DFT results

formula	symmetry	lab value	method	volume [A^3/atom]
CaScGe2	P2_1/m	-	r2SCAN	21.5
ordered MgTe0.25S0.75	P-6m2	-	r2SCAN+rVV10	19.6
GeSe	Cmc2_1	GeSe (Pnma): volume 22.91 Å³/atom (diffraction)	r2SCAN+D4	24.2
NiSe2	P2/m	NiSe2 (Pa-3): volume 17.67 Å³/atom (diffraction)	r2SCAN+rVV10	17.9
LaCuPb	P6_3mc	-	r2SCAN	25.4
NaVTeO5	P2_1/c	volume 13.89 Å³/atom (293 K, diffraction)	r2SCAN	15.7
DyRuSi	Pnma	-	r2SCAN	17.7
diopside (CaMgSi2O6)	C2/c	volume 10.93 Å³/atom (10 K, diffraction)	r2SCAN	11.0
LaRhSb	Pnma	-	r2SCAN	23.5
NaGa4	I4/mmm	volume 19.96 Å³/atom (diffraction)	r2SCAN	19.6
Ba2ZnCl6	P2_1	-	r2SCAN+rVV10	29.4
RhCuAs	P4/nmm	-	r2SCAN	14.0